Calculated properties

CeS2 (space group Fm-3m) | MS-PBEl | cell volume per atom: 23.6 Å³ per atom [experiment: CeS2 (Pnma): volume 22.42 Å³/atom (diffraction)]
Ca2VO3 (space group P-3m1) | MACE-MPA-0 (machine-learned potential) (remark: not the ground state) | elastic stiffness c44: 86.16 GPa | Poisson's ratio (Voigt–Reuss–Hill average): 0.223 | polycrystalline P-wave velocity: 7.797 km/s | speed of sound (shear waves, polycrystal): 4.655 km/s | elastic-constant Debye temperature TD: 657.0 K
TaAlSi (space group P21/m, No. 11), (4,4) superlattice | DFT (PBEsol) | cell volume per atom: 15.3 Å³ per atom
Ta3Ti3WIr5 (space group Cmm2, No. 35), (1,1) superlattice | SevenNet-0 (machine-learned potential) (remark: doubtful: it relaxed to a cell whose proportions differ from the given one's by over 8%) | elastic-constant Debye temperature TD: 209.9 K
Ga2PAs (space group Cm, No. 8) | PET-OMAD-S (machine-learned potential) | ΔEf: -0.35 eV/atom
cubic CaGeO3 perovskite | SCAN | ΔEf: -2.48 eV/atom [experiment: CaGeO3 (P-1): formation enthalpy -1280 kJ/mol (298 K, thermochemical tables)]
Mg4PdPtCu6 (space group R-3m, No. 166), (1,1) superlattice | HSE06 hybrid DFT | density of states within about 0.4 eV of the Fermi energy: 0.212 states/eV per atom
Sr2AgPdAu8 (space group P-6m2, No. 187), (1,1) superlattice | rSCAN (remark: doubtful) | density of states within about 0.4 eV of the Fermi energy: 0.301 states/eV per atom